At the r²SCAN level, Na$_4$GaVN$_4$ [C2] shows a mean atomic volume of 13.5 Å3/atom. According to HSE06, Ba$_3$BiBO$_3$ [P6$_3$/mmc] has a calculated electronic band gap of 2.32 eV. In experiments on BaWO4 (I41/a), the bulk modulus is 57 GPa. At the r2SCAN+rVV10 level, scheelite-type BaWO4 [I41/a] shows an incompressibility of 68 GPa. According to r²SCAN, the (0001) facet of Ca$_3$Sc$_2$Sn$_3$ [P6$_3$/mcm] has a work function Φ of 3.08 eV. At the r2SCAN+rVV10 level, BaBi2Ru8O24 [R-3] shows a largest atom-resolved magnetic moment of 1.35 μB and a magnetization of 0.00 T. According to r²SCAN, Na7ZnAlSi3O12 [P1] has an incompressibility of 74 GPa. According to HSE06, In$_{15}$IrV$_{15}$AsO$_{64}$ [P1] has a calculated band gap with SOC of 1.51 eV. At the HSE06 level, Pb2Te3 [C2/c] shows a calculated electronic band gap of 0.81 eV. At the r²SCAN level, AcWN3 [R3m] shows a formation energy from the elements of -1.20 eV atom⁻¹. According to r²SCAN, zavaritskite (BiOF) has a high-frequency dielectric constant ε$_∞$ (r2SCAN) of 4.57. According to the study of a defect (r2SCAN+rVV10, against HSE06's band edges), the Be$_\text{Al}$ defect in ordered Ga$_{0.25}$Al$_{0.75}$Sb$_{0.5}$As$_{0.5}$ [P-4m2] has a mid-gap defect formation energy in the most favourable chemical-potential limit of -0.02 eV. At the r²SCAN level, Sc2AsS [R-3m] shows a shear modulus of elasticity of 66 GPa and a Young's modulus of 161 GPa. At the HSE06 level, AlBO$_3$ [Pnma] shows a calculated electronic band gap of 7.61 eV. Experimentally, BiCrO3 (monoclinic distorted perovskite, C2/c) has a band gap of 1.4 eV (powder, soft X-ray emission and absorption). According to HSE06, BiCrO3 [R3c] has a calculated electronic band gap of 3.43 eV. According to r2SCAN+rVV10, BaMg$_3$CdTe$_5$ [P2$_1$3] has an incompressibility of 30 GPa. At the r²SCAN level, the (0001) facet of LuTa$_4$Re$_3$Os$_2$ [R-3m] shows a surface energy γ of 3.14 J m-2. According to PBEsol, RbY3Hf2O9 [P21/m] has a formation energy from the elements of -3.37 eV atom⁻¹. At the r²SCAN level, the (001) facet of Sm(CN$_2$)Cl [P2$_1$/m] (remark: 4f levels left out) shows an ionization energy of 7.75 eV. According to r2SCAN+rVV10, Rb$_2$VSe$_3$ [Cmcm] has an incompressibility of 26 GPa. At the r²SCAN level, TlTaF6 [Ia-3] shows an incompressibility of 17 GPa. Experimentally, GeSe0.75S0.25 (alloy, Pnma) has a band gap of 1.27 eV (nanostructure, diffuse reflectance). According to GW (G0W0 from r2SCAN), ordered GeSe$_{0.75}$S$_{0.25}$ [R-3m] (start: r²SCAN) has a calculated electronic band gap of 0.45 eV. According to r2SCAN+rVV10, Se$_{16}$O$_{31}$ [P1] has a net magnetization of 0.00 μB per atom. At the r2SCAN+rVV10 level, K$_3$AsO$_3$ [P2$_1$3] shows a formation energy from the elements of -1.76 eV atom⁻¹. At the r²SCAN level, Ti$_4$CuAu$_3$ [P4mm] shows a shear modulus of elasticity of 67 GPa and a Young's modulus of 176 GPa.